First-principles data

Calculations on VPtSe4 (C2/m) (on the lattice of MnPtSe4) with rev-vdW-DF2 yield a calculated energy band gap of 0.00 eV. Calculations on Sr3Ir (P6322) with r²SCAN yield a formation enthalpy of -0.17 eV atom⁻¹. Calculations on monoclinic ZrO2 (P21/c) (-1.5% uniaxial strain along [001]) with HSE06@PBE yield a calculated energy band gap of 5.61 eV. Measurements on unstrained ZrO2 (P21/c) find a band gap of 5.5 eV. With HSE06, we obtain for zircon-type hafnium(IV) silicate (-0.5% uniaxial strain along [001]) an electron effective mass m* of 2.99 m_0. With r²SCAN, we obtain for HfTaNb2Ni4Si8 (I4mm) (spins alternating (101) planes) a net magnetic moment μ of 0.00 μB per atom. Calculations on zinc monoselenide (P6₃mc) (-0.8% uniaxial strain along [11-20]) with GGA-PBEsol yield an avg. transverse strain ε_T of 0.235 %. With SevenNet-l3i5 (machine-learned potential), we obtain for Li7Au2 (P-31m) (remark: without LO-TO splitting) a maximum zone-center phonon frequency (no LO-TO splitting) of 349 cm-1. Calculations on Sr2ScNbO6 (P4/mbm) with GGA-PBEsol yield a formation enthalpy of -3.17 eV atom⁻¹. Calculations on Sn₂Pd₆Sc (P6̄2m) with PET-MAD-S 1.6 (machine-learned potential) yield an elastic stiffness constant C44 of 42.91 GPa, a ν (Hill average) of 0.360, a v_L (polycrystal) of 4.164 km s⁻¹, a polycrystalline transverse sound velocity of 1.948 km s⁻¹ and a Θ_D (elastic) of 254.4 K. With r²SCAN, we obtain for SnBi₂Zr₃ (Cmcm) a volume per atom of 25.0 Å³ per atom. Calculations on AlBiO₃ (Pcca) with r²SCAN yield a formation enthalpy of -2.32 eV atom⁻¹. Calculations on Zr₃HfS₆Se₂ (R3̄m) with GGA-PBEsol (remark: without LO-TO splitting) yield a maximum zone-center phonon frequency (no LO-TO splitting) of 322 cm-1. With vdW-DF2, we obtain for CoNiPd4 (Amm2) a net magnetic moment μ of 0.67 μB per atom. With LDA, we obtain for C₈H₇Cl₄N₂O₂ (P2₁/m) a volume per atom of 10.8 Å³ per atom. Measurements on C8H7Cl4N2O2 (P21/m) find a volume of 11.99 Å³/atom (100 K, diffraction). Calculations on CsHBr₂ (I4/mcm) with rSCAN yield a calculated smallest direct gap of 5.144 eV. Calculations on carborundum (P3m1) (+2% biaxial strain in the (11-20) plane, other dimensions held) with HSE06 yield a calculated smallest direct gap of 3.753 eV and a directional harmonic mean hole mass ⟨1/m_h*⟩⁻¹ of 0.565 m_0. As measured, unstrained SiC (cubic, F-43m) has a smallest direct gap of 6.0 eV (300 K). As measured, unstrained SiC (phase not stated) has a hole mass of 1 m_e (mean value). Calculations on AlMg₂ (Cmcm) with r²SCAN yield a B_0 of 51 GPa. Calculations on wurtzite cadmium monosulfide (P6₃mc) with HSE06 yield a formation enthalpy of -0.75 eV atom⁻¹. Experiment gives it a formation enthalpy of -34.5 kcal/mol (α, wurtzite, 298 K). Calculations on AlSc₃ (Pm3̄m) with GGA-PBEsol yield an elastic stiffness constant C44 of 55.28 GPa, a ν (Hill average) of 0.228, a v_L (polycrystal) of 6.318 km s⁻¹, a polycrystalline transverse sound velocity of 3.752 km s⁻¹ and a Θ_D (elastic) of 449.1 K. With rVV10, we obtain for SiF4 (I-43m) a ν (Hill average) of 0.321. Calculations on FeIrPt6 (I4/mmm) with GGA-PBEsol yield a volume per atom of 14.5 Å³ per atom. Calculations on NaZnBiSb (I4/mmm) with r²SCAN yield a density of states within about 0.2 eV of the Fermi energy of 0.387 states/eV per atom, a G_H of 9.74 GPa, a Young's modulus (Voigt–Reuss–Hill average) of 26.03 GPa, an elastic stiffness constant C11 of 61.90 GPa, an elastic stiffness constant C12 of 51.03 GPa and an elastic stiffness constant C13 of 12.64 GPa. Calculations on CoRbO₆Br (P312) (on the lattice of RbCoO6I) with TM yield a calculated energy band gap of 0.00 eV. With r2SCAN+D3(BJ), we obtain for C₁₀H₄Cl₅NO₂S (P1̄) (-2% uniaxial strain along [001]) a lowest optical-branch frequency at the BZ center (negative for an imaginary mode) of 32.95 cm-1. Calculations on CoAl2SO8 (Cmmm) (-1.6% biaxial strain in the (001) plane) with PBEsol+SOC yield a density of states within about 0.4 eV of the Fermi energy of 0.227 states/eV per atom, a maximum site-projected spin moment of 0.655 Bohr magnetons and a max. abs. orbital moment on a single atom of 0.006 Bohr magnetons. With HSE06, we obtain for Al₃Te₂Se₂ (C2/m) a volume per atom of 23.4 Å³ per atom. Calculations on GeC₂N₂Se₂ (P1̄) with LDA (remark: doubtful: it includes the strain energy of another functional's geometry) yield a formation enthalpy of 0.43 eV atom⁻¹. Calculations on C6H16Cu2N2O12 (P-1) (at 1.5 GPa) with HSE06+D3(BJ) yield a calculated energy band gap of 0.71 eV. With GGA-PBEsol, we obtain for BiCsSSe (R3m) a volume per atom of 31.3 Å³ per atom. With optB86b-vdW, we obtain for Pt7Ni (Fm-3m) (-2% uniaxial strain along [111]) a net magnetic moment μ of 0.21 μB per atom. With GGA-PBEsol, we obtain for FeSi-type chromium monogermanide (+0.75% uniaxial strain along [111]) a volume per atom of 13.0 Å³ per atom. With PBEsol+SOC, we obtain for Mn3GeSn2 (P6/mmm) (spins alternating (0001) planes) (remark: doubtful: it includes the strain energy of another functional's geometry) an energy relative to the FM-initialized state of 29.18 meV per Mn atom.